According to DD-r2SCANH, SrNbSbO₆ in Cm (on the lattice of BaNbSbO6) has a calculated minimum direct energy gap of 5.921 eV.

According to GW (G0W0@PBE), Sr₄SnTe₅ in I4/mmm (+0.75% uniaxial strain along [001]) has a calculated minimum direct energy gap of 1.219 eV.

According to HSE06 hybrid DFT, Sc₂GaN₃ in Pmmm (on the lattice of Sc2InN3) has a calculated minimum direct energy gap of 1.640 eV.

According to MN15-L, PbGe₂Si₅ in I4̄2m has a calculated minimum direct energy gap of 0.691 eV.

At the B1WC level, AgC₂N₃ in Pnma (+1% biaxial strain in the (001) plane) shows a calculated minimum direct energy gap of 5.060 eV.

According to r2SCAN+D3(BJ)-ATM, Rb2AgZrOF5 in I4mm (on the lattice of Rb2NaZrOF5) has a calculated minimum direct energy gap of 3.756 eV.

At the LDA+SOC level, zinc-blende ZnTe (+2.4% uniaxial strain along [110]) shows a calculated minimum direct energy gap of 0.655 eV. Measurements on unstrained ZnTe (cubic, F-43m) find a band gap of 2.26 eV (300 K).

At the HSE06 hybrid DFT level, CdSO₄ in Cmcm (on the lattice of MgSO4) shows a calculated minimum direct energy gap of 6.477 eV.

At the HSE06 hybrid DFT level, InGaB3P5 in Cm shows a calculated minimum direct energy gap of 1.076 eV and an orientationally averaged effective hole mass (harmonic average) of 0.335 m_0.

According to HSE06 hybrid DFT, Au₂ZnSiS₄ in Pmn2₁ has a calculated minimum direct energy gap of 2.557 eV.

According to DD-RSH-CAM, Na₅PS in P4/mmm has a calculated minimum direct energy gap of 1.694 eV.

According to SCAN, Cd2Pb2SeTe3 in R3m has a calculated minimum direct energy gap of 1.303 eV.

At the HSE06 hybrid DFT level, 10H-SiC in P3m1 shows a calculated minimum direct energy gap of 4.155 eV. As measured, SiC (3C, F-43m) has a smallest direct gap of 6.0 eV (298 K).

At the HSE06 hybrid DFT level, InGa₂Al₂Sb₅ in I4̄m2 shows a calculated minimum direct energy gap of 0.997 eV.

At the LDA (VWN) level, CsRbGeBr₄ in I4mm (+2% biaxial strain in the (110) plane) shows a calculated minimum direct energy gap of 1.205 eV.

At the GW (G0W0@PBEsol) level, KLiO in Cmce (+0.75% shear strain between [100] and [010]) shows a calculated minimum direct energy gap of 4.602 eV.

At the HSE06 hybrid DFT level, LaAgSeS in P3m1 shows a calculated minimum direct energy gap of 2.796 eV.

According to HSEsol, Be₅STe₄ in R3m (+1% biaxial strain in the (10-10) plane) has a calculated minimum direct energy gap of 2.568 eV.

At the evGW0@r2SCAN level, CaC₂N₂Se₂ in C2/c shows a calculated minimum direct energy gap of 5.712 eV.

According to DD-r2SCANH, hexagonal delafossite ScCuO₂ (-1% uniaxial strain along [0001]) has a calculated minimum direct energy gap of 4.153 eV. Experiment gives unstrained ScCuO2 (3-layer polytype, R-3m) an optical gap of 3.88 eV (powder, UV-vis absorption spectra).

According to r2SCAN meta-GGA, CdHg₃ZnS₅ in R3m (at 1.5 GPa) has a calculated minimum direct energy gap of 0.371 eV.

According to SCAN, CdBe₂S₃ in I4̄m2 has a calculated minimum direct energy gap of 3.160 eV.

At the r2SCAN meta-GGA level, Cu₂CdSiS₂Te₂ in Fmm2 (at 2 GPa) shows a calculated minimum direct energy gap of 0.734 eV.

According to HSE06 hybrid DFT, ZnCdO2 in P4/mmm (+2.4% uniaxial strain along [001]) (remark: doubtful) has a calculated minimum direct energy gap of 2.600 eV.

At the HSE06 hybrid DFT level, TiSnO₄ in Cmmm (on the lattice of HfSnO4) shows a calculated minimum direct energy gap of 2.971 eV.

At the DD-RSH-CAM level, Zn₂Si₂PAs₃ in C2 (+3% biaxial strain in the (001) plane) shows a calculated minimum direct energy gap of 1.794 eV.

At the SOGGA11-X level, wurtzite-derived Mg₂PN₃ (+1% uniaxial strain along [001]) shows a calculated minimum direct energy gap of 8.066 eV.

According to HSE06 hybrid DFT, NaH₂I in Pmmn has a calculated minimum direct energy gap of 5.033 eV.

According to HISS, w-BN has a calculated minimum direct energy gap of 11.05 eV. Experiment gives BN (hexagonal (layered), P63/mmc) a smallest direct gap of 6.42 eV (film, 300 K, photocurrent excitation spectroscopy).

At the DFT-LDA level, LiInSSe in I2₁2₁2₁ (+3% uniaxial strain along [100], other dimensions held) shows a calculated minimum direct energy gap of 1.692 eV.

According to HSE06 hybrid DFT, MgInAlTe₄ in I4̄ (+2% uniaxial strain along [100], other dimensions held) has a calculated minimum direct energy gap of 2.381 eV.

According to RS-DDH, RbZnAlBr6 in P312 has a calculated minimum direct energy gap of 5.995 eV.